Formula & Symmetry & Case & Method & Remark & Result & expt. \\
\hline
Cd$_2$ZnSe$_3$ & Imm2 & - & HSE06 hybrid DFT & - & calculated band gap 1.65 eV & Cd2ZnSe3 (alloy, P63mc): band gap 1.99 eV (295 K, photoluminescence) \\
V2CrB6 & P6/mmm & no spin & r2SCAN meta-GGA & - & volume 7.6 Å³/atom & - \\
Gd$_3$Ir & Pnma & - & r²SCAN+rVV10 & - & energy of formation -0.51 eV/atom & - \\
AgVMoTeO$_8$ & P$\bar{1}$ & - & HSE06 hybrid DFT & - & calculated least direct gap 3.53 eV & - \\
SrPbTe$_2$ & R$\bar{3}$m & - & r²SCAN+rVV10 & - & bulk modulus 40 GPa & - \\
BiSc$_4$Te$_3$ & I4/mmm & - & r²SCAN+rVV10 & - & bulk modulus 69 GPa & - \\
Sr$_2$ZrGeO$_6$ & Ima2 & - & r2SCAN meta-GGA & - & energy of formation -2.99 eV/atom & - \\
GeSi4H2 & P-3m1 & - & r²SCAN+D4 & - & volume 18.0 Å³/atom & - \\
GeTa$_4$Te$_4$ & Pbam & (130) face & r²SCAN+rVV10 & perhaps lowered by a distortion & surface energy 0.17 J/m2 & - \\
IrInSb & F-43m & - & r2SCAN meta-GGA & - & bulk modulus 127 GPa & - \\
MgTiVO$_4$ & P4$_1$22 & - & r²SCAN+U & - & largest atomic moment 2.04 μB; magnetisation 0.00 T; lead of parallel spins over the best other order -101 meV per magnetic atom & - \\
Lu2Sc4WN8 & C2/m & - & DFT-LDA & - & bulk modulus 196 GPa & - \\
Ti$_{12}$O$_{23}$(O$_2$) & Cm & - & r2SCAN meta-GGA & - & volume 11.2 Å³/atom & - \\
Mg5Tl2In12Si5Sb4P20 & C2 & - & r2SCAN meta-GGA & - & density 4.31 g/cm³; cohesive energy 3.35 eV/atom & - \\
EuMg$_2$Au$_4$ & I4/mmm & - & r2SCAN meta-GGA & - & shear modulus 31 GPa; Young's modulus 82 GPa & - \\
CaY$_{12}$Zr$_2$TcO$_{24}$ & R$\bar{3}$ & - & r2SCAN meta-GGA & - & volume 14.5 Å³/atom & - \\